| Compound | Space group | Case | Method | Result | measured |
|---|---|---|---|---|---|
| AlSr$_{3}$Zn$_{3}$ | Cmcm, orthorhombic | - | r²SCAN, harmonic | lowest zone-center optical phonon frequency from r2SCAN (imaginary modes shown as negative) 44 1/cm; frequency of the top phonon branch at Γ at the r2SCAN level, ignoring LO-TO splitting 251 1/cm; lowest cell-doubling phonon frequency (r2SCAN, negative if imaginary) 23 1/cm; largest imaginary phonon frequency (r2SCAN, given as negative, 0 if none) 0 1/cm; maximum phonon wavenumber at the r2SCAN level 251 1/cm; centre of gravity of the r²SCAN vibrational density of states 110 1/cm | - |
| RbLaCdTe3 | Cmcm | - | r²SCAN+rVV10, harmonic | lowest zone-center optical phonon frequency from r2SCAN (imaginary modes shown as negative) 21 1/cm; frequency of the top phonon branch at Γ at the r2SCAN level, ignoring LO-TO splitting 161 1/cm; lowest cell-doubling phonon frequency (r2SCAN, negative if imaginary) 1 1/cm; largest imaginary phonon frequency (r2SCAN, given as negative, 0 if none) 0 1/cm; maximum phonon wavenumber at the r2SCAN level 168 1/cm; centre of gravity of the r²SCAN vibrational density of states 89 1/cm | - |
| GaInTe | Imma, orthorhombic | - | r²SCAN, harmonic | lowest zone-center optical phonon frequency from r2SCAN (imaginary modes shown as negative) -6 1/cm; frequency of the top phonon branch at Γ at the r2SCAN level, ignoring LO-TO splitting 220 1/cm; lowest cell-doubling phonon frequency (r2SCAN, negative if imaginary) -6 1/cm; maximum phonon wavenumber at the r2SCAN level 223 1/cm | - |
| Ca$_{2}$O$_{8}$V$_{3}$ | C2/m, monoclinic | - | harmonic phonons (r²SCAN, with PBEsol+U's Born charges) | lowest zone-center optical phonon frequency from r2SCAN (imaginary modes shown as negative) 146 1/cm; frequency of the top phonon branch at Γ at the r2SCAN level, ignoring LO-TO splitting 709 1/cm; lowest cell-doubling phonon frequency (r2SCAN, negative if imaginary) 62 1/cm; largest imaginary phonon frequency (r2SCAN, given as negative, 0 if none) 0 1/cm; maximum phonon wavenumber at the r2SCAN level 793 1/cm; centre of gravity of the r²SCAN vibrational density of states 369 1/cm | - |
| PdGa | P213 | - | r²SCAN, harmonic | lowest zone-center optical phonon frequency from r2SCAN (imaginary modes shown as negative) 98 1/cm; frequency of the top phonon branch at Γ at the r2SCAN level, ignoring LO-TO splitting 231 1/cm; lowest cell-doubling phonon frequency (r2SCAN, negative if imaginary) 70 1/cm; largest imaginary phonon frequency (r2SCAN, given as negative, 0 if none) 0 1/cm; maximum phonon wavenumber at the r2SCAN level 237 1/cm; centre of gravity of the r²SCAN vibrational density of states 142 1/cm | - |
| AlB$_{6}$O$_{18}$ScSr$_{6}$ | R-3, rhombohedral | element: Sr | r²SCAN, harmonic | lowest zone-center optical phonon frequency from r2SCAN (imaginary modes shown as negative) 105 1/cm; frequency of the top phonon branch at Γ at the r2SCAN level, ignoring LO-TO splitting 1338 1/cm; lowest cell-doubling phonon frequency (r2SCAN, negative if imaginary) 71 1/cm; largest imaginary phonon frequency (r2SCAN, given as negative, 0 if none) 0 1/cm; maximum phonon wavenumber at the r2SCAN level 1377 1/cm; centre of gravity of the r²SCAN vibrational density of states 489 1/cm | - |
| GeSc | Cmcm, orthorhombic | - | r²SCAN, harmonic | lowest zone-center optical phonon frequency from r2SCAN (imaginary modes shown as negative) 118 1/cm; frequency of the top phonon branch at Γ at the r2SCAN level, ignoring LO-TO splitting 268 1/cm; lowest cell-doubling phonon frequency (r2SCAN, negative if imaginary) 67 1/cm; largest imaginary phonon frequency (r2SCAN, given as negative, 0 if none) 0 1/cm; maximum phonon wavenumber at the r2SCAN level 276 1/cm; centre of gravity of the r²SCAN vibrational density of states 186 1/cm | - |
| Ga$_{3}$Te$_{4}$ | P-43m, cubic | - | r²SCAN+rVV10, harmonic | lowest zone-center optical phonon frequency from r2SCAN (imaginary modes shown as negative) 46 1/cm; frequency of the top phonon branch at Γ at the r2SCAN level, ignoring LO-TO splitting 199 1/cm; lowest cell-doubling phonon frequency (r2SCAN, negative if imaginary) 29 1/cm; largest imaginary phonon frequency (r2SCAN, given as negative, 0 if none) 0 1/cm; maximum phonon wavenumber at the r2SCAN level 199 1/cm; centre of gravity of the r²SCAN vibrational density of states 111 1/cm | - |
| HgAsF4 | P-1 | - | r²SCAN+rVV10, harmonic | lowest zone-center optical phonon frequency from r2SCAN (imaginary modes shown as negative) 41 1/cm; frequency of the top phonon branch at Γ at the r2SCAN level, ignoring LO-TO splitting 645 1/cm; lowest cell-doubling phonon frequency (r2SCAN, negative if imaginary) 14 1/cm; largest imaginary phonon frequency (r2SCAN, given as negative, 0 if none) 0 1/cm; maximum phonon wavenumber at the r2SCAN level 677 1/cm; centre of gravity of the r²SCAN vibrational density of states 239 1/cm | - |
| Bi2GeO5 | Cmc21 | - | r²SCAN+rVV10, harmonic | lowest zone-center optical phonon frequency from r2SCAN (imaginary modes shown as negative) 59 1/cm; frequency of the top phonon branch at Γ at the r2SCAN level, ignoring LO-TO splitting 850 1/cm; lowest cell-doubling phonon frequency (r2SCAN, negative if imaginary) 29 1/cm; largest imaginary phonon frequency (r2SCAN, given as negative, 0 if none) 0 1/cm; maximum phonon wavenumber at the r2SCAN level 859 1/cm; centre of gravity of the r²SCAN vibrational density of states 317 1/cm | - |
| BiScO3 | C2/c | - | r²SCAN, harmonic | lowest zone-center optical phonon frequency from r2SCAN (imaginary modes shown as negative) 49 1/cm; frequency of the top phonon branch at Γ at the r2SCAN level, ignoring LO-TO splitting 662 1/cm; lowest cell-doubling phonon frequency (r2SCAN, negative if imaginary) 38 1/cm; largest imaginary phonon frequency (r2SCAN, given as negative, 0 if none) 0 1/cm; maximum phonon wavenumber at the r2SCAN level 662 1/cm; centre of gravity of the r²SCAN vibrational density of states 307 1/cm | - |
| Si$_{2}$Te | Cmcm, orthorhombic | - | r²SCAN+D4, harmonic | lowest zone-center optical phonon frequency from r2SCAN (imaginary modes shown as negative) 35 1/cm; frequency of the top phonon branch at Γ at the r2SCAN level, ignoring LO-TO splitting 496 1/cm; lowest cell-doubling phonon frequency (r2SCAN, negative if imaginary) 12 1/cm; largest imaginary phonon frequency (r2SCAN, given as negative, 0 if none) 0 1/cm; maximum phonon wavenumber at the r2SCAN level 496 1/cm; centre of gravity of the r²SCAN vibrational density of states 249 1/cm | - |
| SnZr$_{3}$ | Pm-3m, cubic | - | r²SCAN, harmonic | lowest zone-center optical phonon frequency from r2SCAN (imaginary modes shown as negative) 147 1/cm; frequency of the top phonon branch at Γ at the r2SCAN level, ignoring LO-TO splitting 181 1/cm; lowest cell-doubling phonon frequency (r2SCAN, negative if imaginary) 54 1/cm; largest imaginary phonon frequency (r2SCAN, given as negative, 0 if none) 0 1/cm; maximum phonon wavenumber at the r2SCAN level 199 1/cm; centre of gravity of the r²SCAN vibrational density of states 129 1/cm | - |
| B$_{12}$Hf | Fm-3m, cubic | element: Hf | r²SCAN, harmonic | lowest zone-center optical phonon frequency from r2SCAN (imaginary modes shown as negative) 162 1/cm; frequency of the top phonon branch at Γ at the r2SCAN level, ignoring LO-TO splitting 1112 1/cm; lowest cell-doubling phonon frequency (r2SCAN, negative if imaginary) 50 1/cm; largest imaginary phonon frequency (r2SCAN, given as negative, 0 if none) 0 1/cm; maximum phonon wavenumber at the r2SCAN level 1112 1/cm; centre of gravity of the r²SCAN vibrational density of states 636 1/cm | - |
| FeB-type TiSi | Pnma | - | r²SCAN, harmonic | lowest zone-center optical phonon frequency from r2SCAN (imaginary modes shown as negative) 174 1/cm; frequency of the top phonon branch at Γ at the r2SCAN level, ignoring LO-TO splitting 464 1/cm; lowest cell-doubling phonon frequency (r2SCAN, negative if imaginary) 115 1/cm; largest imaginary phonon frequency (r2SCAN, given as negative, 0 if none) 0 1/cm; maximum phonon wavenumber at the r2SCAN level 465 1/cm; centre of gravity of the r²SCAN vibrational density of states 297 1/cm | - |
| Y7In3N2 | I4/mmm | - | r²SCAN, harmonic | lowest zone-center optical phonon frequency from r2SCAN (imaginary modes shown as negative) 56 1/cm; frequency of the top phonon branch at Γ at the r2SCAN level, ignoring LO-TO splitting 404 1/cm; lowest cell-doubling phonon frequency (r2SCAN, negative if imaginary) 24 1/cm; largest imaginary phonon frequency (r2SCAN, given as negative, 0 if none) 0 1/cm; maximum phonon wavenumber at the r2SCAN level 484 1/cm; centre of gravity of the r²SCAN vibrational density of states 173 1/cm | - |
| Al$_{3}$N$_{4}$Sc | Cm, monoclinic | - | r²SCAN, harmonic | lowest zone-center optical phonon frequency from r2SCAN (imaginary modes shown as negative) 203 1/cm; frequency of the top phonon branch at Γ at the r2SCAN level, ignoring LO-TO splitting 751 1/cm; lowest cell-doubling phonon frequency (r2SCAN, negative if imaginary) 127 1/cm; largest imaginary phonon frequency (r2SCAN, given as negative, 0 if none) 0 1/cm; maximum phonon wavenumber at the r2SCAN level 869 1/cm; centre of gravity of the r²SCAN vibrational density of states 484 1/cm | - |
| S$_{3}$Sb$_{2}$ | R-3m, rhombohedral | - | r²SCAN+rVV10, harmonic | lowest zone-center optical phonon frequency from r2SCAN (imaginary modes shown as negative) 51 1/cm; frequency of the top phonon branch at Γ at the r2SCAN level, ignoring LO-TO splitting 291 1/cm; lowest cell-doubling phonon frequency (r2SCAN, negative if imaginary) -56 1/cm; largest imaginary phonon frequency (r2SCAN, given as negative, 0 if none) -56 1/cm; maximum phonon wavenumber at the r2SCAN level 291 1/cm | - |
| HgMg$_{2}$Se$_{4}$Zn | I-42m, tetragonal | - | r²SCAN, harmonic | lowest zone-center optical phonon frequency from r2SCAN (imaginary modes shown as negative) 41 1/cm; frequency of the top phonon branch at Γ at the r2SCAN level, ignoring LO-TO splitting 287 1/cm; lowest cell-doubling phonon frequency (r2SCAN, negative if imaginary) 31 1/cm; largest imaginary phonon frequency (r2SCAN, given as negative, 0 if none) 0 1/cm; maximum phonon wavenumber at the r2SCAN level 325 1/cm; centre of gravity of the r²SCAN vibrational density of states 159 1/cm | - |
| O$_{14}$SnTi$_{3}$Y$_{4}$ | R-3m, rhombohedral | - | r²SCAN, harmonic | lowest zone-center optical phonon frequency from r2SCAN (imaginary modes shown as negative) -62 1/cm; frequency of the top phonon branch at Γ at the r2SCAN level, ignoring LO-TO splitting 784 1/cm; lowest cell-doubling phonon frequency (r2SCAN, negative if imaginary) -61 1/cm; largest imaginary phonon frequency (r2SCAN, given as negative, 0 if none) -62 1/cm; maximum phonon wavenumber at the r2SCAN level 810 1/cm | - |
| Tl2Cd2TeO6 | C2/m | - | r²SCAN, harmonic | lowest zone-center optical phonon frequency from r2SCAN (imaginary modes shown as negative) 24 1/cm; frequency of the top phonon branch at Γ at the r2SCAN level, ignoring LO-TO splitting 627 1/cm; lowest cell-doubling phonon frequency (r2SCAN, negative if imaginary) 10 1/cm; largest imaginary phonon frequency (r2SCAN, given as negative, 0 if none) 0 1/cm; maximum phonon wavenumber at the r2SCAN level 631 1/cm; centre of gravity of the r²SCAN vibrational density of states 269 1/cm | - |
| monoclinic O$_{4}$WZn | - | - | r²SCAN, harmonic | lowest zone-center optical phonon frequency from r2SCAN (imaginary modes shown as negative) 87 1/cm; frequency of the top phonon branch at Γ at the r2SCAN level, ignoring LO-TO splitting 901 1/cm; lowest cell-doubling phonon frequency (r2SCAN, negative if imaginary) 44 1/cm; largest imaginary phonon frequency (r2SCAN, given as negative, 0 if none) 0 1/cm; maximum phonon wavenumber at the r2SCAN level 912 1/cm; centre of gravity of the r²SCAN vibrational density of states 378 1/cm | highest zone-centre phonon = 906.9 cm⁻¹ (Raman scattering) |
| Ni$_{7}$V$_{3}$ | C2/m, monoclinic | - | r²SCAN, harmonic | lowest zone-center optical phonon frequency from r2SCAN (imaginary modes shown as negative) 127 1/cm; frequency of the top phonon branch at Γ at the r2SCAN level, ignoring LO-TO splitting 292 1/cm; lowest cell-doubling phonon frequency (r2SCAN, negative if imaginary) 65 1/cm; largest imaginary phonon frequency (r2SCAN, given as negative, 0 if none) 0 1/cm; maximum phonon wavenumber at the r2SCAN level 306 1/cm; centre of gravity of the r²SCAN vibrational density of states 213 1/cm | - |
| BiO$_{4}$Y | P2/c, monoclinic | - | r²SCAN, harmonic | lowest zone-center optical phonon frequency from r2SCAN (imaginary modes shown as negative) 85 1/cm; frequency of the top phonon branch at Γ at the r2SCAN level, ignoring LO-TO splitting 635 1/cm; lowest cell-doubling phonon frequency (r2SCAN, negative if imaginary) 45 1/cm; largest imaginary phonon frequency (r2SCAN, given as negative, 0 if none) 0 1/cm; maximum phonon wavenumber at the r2SCAN level 662 1/cm; centre of gravity of the r²SCAN vibrational density of states 326 1/cm | - |